With HSE06@PBE, we obtain for tetragonal BiOI [P4/nmm] a calculated band gap of 2.34 eV. Experimentally, it has a band gap of 1.7 eV (matlockite, approximate value).
With r2SCAN meta-GGA, we obtain for the (100) surface of tetragonal AgCuAl intermetallic [No. 107] (film thickness 7.9 Å) a calculated band gap of 0.00 eV.
With GGA-PBE, we obtain for a sheet of WMo3O12 [Cm] (1 layer) a calculated band gap of 1.10 eV.
Calculations on the (111) surface of Cs2HfCl6 [Fm-3m] (5.9 Å film) with HSE06@PBE yield a calculated band gap of 5.93 eV. When bulk Cs2HfCl6 (Fm-3m) is measured, the optical gap is 5.6 eV (powder, photoluminescence excitation maximum of the intrinsic 375 nm emission).
Calculations on a sheet of Sb2Se2Te [R-3m] (2 layers) with PBEsol+D3 yield a calculated band gap of 0.41 eV.
Calculations on rhombohedral GaIn3SbP3 [No. 160] with GGA-PBE yield a calculated band gap of 0.00 eV.
With GGA-PBEsol, we obtain for a (100) film of LiNiP (about 8 Å thick (on the ordered crystal's own axes)) a calculated band gap of 0.00 eV.
Calculations on the (100) surface of orthorhombic Ga2AlAs3 (gallium aluminum arsenide) [No. 44] (film thickness 6.1 Å) with HSE06@PBE yield a calculated band gap of 0.95 eV.
Calculations on the (110) surface of MoGeSi [I4mm] (9.2 Å film) with revPBE yield a calculated band gap of 0.00 eV.
Calculations on the (100) surface of α-PbO2-type GeO2 (film thickness 6.5 Å) with HSE06@PBE yield a calculated band gap of 3.58 eV. When bulk GeO2 (rutile, P42/mnm) is measured, the optical gap is 5.35 eV (direct-allowed transition).
With GGA-PBEsol, we obtain for the (110) surface of zinc-blende CdTe [F-43m] (6.9 Å film) a calculated band gap of 1.51 eV. Measurements on bulk CdTe (zincblende, F-43m) find a band gap of 1.43 eV (298 K).
Calculations on an ultrathin sheet of rhombohedral GaInSeTe [No. 160] (2 layers thick) with DFT-LDA yield a calculated band gap of 0.91 eV.
With GGA-PBEsol, we obtain for the (110) surface of Co3Fe2Ni [Pmm2] (4.0 Å film) a calculated band gap of 0.00 eV.
Calculations on orthorhombic TiO2 (titanium oxide) [No. 62] with RPBE+U yield a calculated band gap of 3.89 eV. As measured, TiO2 (phase not stated) has a band gap of 3.0 eV (298 K).
With MS2, we obtain for monoclinic SnSiO4 [No. 5] a calculated band gap of 2.67 eV.
With GGA-PBE, we obtain for orthorhombic CrSBr [No. 59] a calculated band gap of 0.34 eV. In experiments on it, the optical gap is 1.37 eV (20 K, exciton resonance from polarised reflectance).